Crystal  Symmetry  System  experimental value  Functional  Remark  Volume [Å³/atom]
Ga4NAs2Sb  I-42m  P = 1 GPa  -  DFT-PBEsol  -  20.0
Ta2Pd  I4/mcm  -  -  DFT-PBEsol  -  17.0
B19 TiPd  -  -  TiPd (Pm-3m): volume = 16.08 Å³/atom (diffraction)  DFT-PBEsol  -  15.1
CsIn4I5  I4/m  -  -  DFT-r2SCAN  -  46.0
YInTe2  Amm2  -  -  PET-MAD-S 1.6 (machine-learned potential)  -  29.3
Ag2In  Cmcm  +0.75% biaxial strain in the (001) plane  -  DFT-HSE06  -  19.4
Ba3IrO6  C2/m  -  -  DFT-PBEsol  not the ground state  16.4
SO2  Ama2  -  SO2 (Aea2): volume = 18.45 Å³/atom (143 K, diffraction)  DFT-PBEsol  doubtful  14.5
VRu  P4/nmm  -  VRu (Pm-3m): volume = 13.37 Å³/atom (diffraction)  AM05  -  13.1
Ti2FeIr2PdAl2  P-4m2  biaxial ε_∥ = +2%, (001) plane  -  DFT-PBEsol  -  13.8
W5Cu  P4/mmm  -  -  r2SCAN+SOC  -  15.2
NbOClBr2  C2  [100] axis strained uniaxially by -0.8%  -  rVV10  -  25.0
Cu6InSn  Fm-3m  -  -  GAM  -  15.0
HfSnS2Se2  P-3m1  -  -  r2SCAN+D3(BJ)  -  24.0
β-SeO2  -  -  SeO2 (P42/mbc): volume = 14.75 Å³/atom (286 K, diffraction)  r2SCAN+rVV10  -  13.8
InAl2P2As  I-4m2  biaxial ε_∥ = -3%, (110) plane  -  GFN1-xTB (tight binding)  -  22.2